Simulation summary

Formula; Symmetry; Case; Method; Result; experimental value
M'-TaYO₄; -; -0.5% biaxial strain in the (010) plane; r2SCAN; calculated E_g^dir 4.993 eV; unstrained TaYO4 (C2/c): band gap = 5.0 eV (transmittance)
tetragonal AuNiRhTa; I4̄m2, #119; -; r2SCAN; "DOS within ~0.2 eV of E_F 0.376 states/eV per atom; mean carrier speed at the Fermi energy 5.211 10⁵ m/s"; -